Computed values

When cubic Pb$_{2}$AlNbO$_{6}$ (Fm$\bar{3}$m, No. 225) is calculated with HISS, the V/N is 11.9 Å³ per atom.
We ran r2SCAN on tetragonal Al$_{4}$SbAsBi$_{2}$ (I$\bar{4}$, No. 82) and found that its V/N is 28.9 Å³ per atom.
We ran r²SCAN+D3(BJ) on orthorhombic BFCl$_{2}$ (Cmcm, No. 63) (at 6 GPa) and found that its V/N is 16.3 Å³ per atom.
When WRu3 (P63/mmc) is calculated with WC, the V/N is 13.9 Å³ per atom.
When YV2Ga2 (I4/mmm) is calculated with LDA, the V/N is 16.5 Å³ per atom.
We ran PET-OMAD-S+D3(BJ) (machine-learned potential) on Mg2SnGeN4 (Pc) and found that its V/N is 12.6 Å³ per atom.
We ran r2SCAN on tetragonal BeS (P4$_{2}$/mnm, No. 136) and found that its V/N is 15.1 Å³ per atom.
When trigonal HfTaNbC$_{3}$ (P3m1, No. 156) is calculated with PBEsol, the V/N is 11.4 Å³ per atom.
We ran PBEsol on tetragonal Al$_{2}$PAs (P$\bar{4}$m2, No. 115) and found that its V/N is 21.6 Å³ per atom.
We ran r2SCAN on hexagonal AgCuFe$_{2}$O$_{4}$ (P$\bar{6}$m2, No. 187) (remark: doubtful: it relaxed to a cell whose proportions differ from the given one's by over 8%) and found that its V/N is 11.9 Å³ per atom.
We ran PBEsol on cubic TaCr$_{2}$Mn (F$\bar{4}$3m, No. 216) and found that its V/N is 12.5 Å³ per atom.
When monoclinic Ba$_{4}$O$_{3}$F$_{2}$ (C2/m, No. 12) is calculated with PBEsol+D3, the V/N is 22.3 Å³ per atom.
We ran PET-OMAD-S+D3(BJ) (machine-learned potential) on triclinic Mg$_{4}$Si$_{3}$GeN$_{8}$ (P1, No. 1) (-1.2% uniaxial strain along [010]) and found that its V/N is 10.7 Å³ per atom.
We ran r2SCAN on orthorhombic V$_{5}$Mo$_{3}$ (Pmm2, No. 25) and found that its V/N is 14.1 Å³ per atom.
We ran r2SCAN on triclinic ScAsS$_{2}$ (P1, No. 1) and found that its V/N is 24.2 Å³ per atom.
When hexagonal LaCaNi$_{4}$In$_{2}$ (P$\bar{6}$m2, No. 187) is calculated with r²SCAN+rVV10+SOC, the V/N is 19.5 Å³ per atom.
We ran HSE06 on tetragonal Pb$_{2}$CdSnTe$_{4}$ (P4mm, No. 99) (-1.6% biaxial strain in the (110) plane) and found that its V/N is 31.5 Å³ per atom.
We ran HSE06 on Cd2STe (R-3m) and found that its V/N is 24.0 Å³ per atom.
When CuAgSiSe3 (P21) is calculated with B3LYP, the V/N is 24.3 Å³ per atom.
We ran r²SCAN+rVV10 on Y2O (P63mc) and found that its V/N is 20.4 Å³ per atom.
When orthorhombic InGa$_{2}$Sb$_{3}$ (Cmc2$_{1}$, No. 36) is calculated with PBEsol, the V/N is 30.5 Å³ per atom.
We ran r²SCAN+D3(BJ) on Ga2H2IBr3 (P3m1) and found that its V/N is 20.3 Å³ per atom.
We ran LDA on orthorhombic CdSbP (I2$_{1}$2$_{1}$2$_{1}$, No. 24) and found that its V/N is 24.5 Å³ per atom.
When tetragonal NbCu$_{3}$ (P4/mmm, No. 123) is calculated with LDA, the V/N is 12.5 Å³ per atom.
We ran SCAN on tetragonal CaGeN (P4/nmm, No. 129) and found that its V/N is 15.9 Å³ per atom.
When tetragonal HfSiO$_{4}$ (P$\bar{4}$2$_{1}$m, No. 113) is calculated with r2SCAN, the V/N is 10.1 Å³ per atom. In the lab, HfSiO4 (I41/amd) shows a volume of 10.73 Å³/atom (diffraction).
When monoclinic In$_{3}$Ga$_{3}$SSe$_{5}$ (Cm, No. 8) (+0.5% biaxial strain in the (001) plane) is calculated with SevenNet-0+D3(BJ) (machine-learned potential), the V/N is 27.0 Å³ per atom.
We ran HSE06 on triclinic AgGaCl$_{3}$Br (P1, No. 1) (+2% uniaxial strain along [100]) and found that its V/N is 34.0 Å³ per atom.
When TiRuGe (P-6m2) is calculated with r2SCAN, the V/N is 15.0 Å³ per atom.
When orthorhombic Ta$_{2}$Al (Cmcm, No. 63) is calculated with PET-OMat-S (machine-learned potential) (remark: doubtful: it relaxed to a cell whose proportions differ from the given one's by over 8%), the V/N is 17.5 Å³ per atom.
When orthorhombic CaPdGa$_{2}$Sn (Fmm2, No. 42) is calculated with mBEEF, the V/N is 21.2 Å³ per atom.
When cubic Na$_{3}$NbSe$_{4}$ (I$\bar{4}$3m, No. 217) is calculated with r²SCAN-L, the V/N is 25.3 Å³ per atom.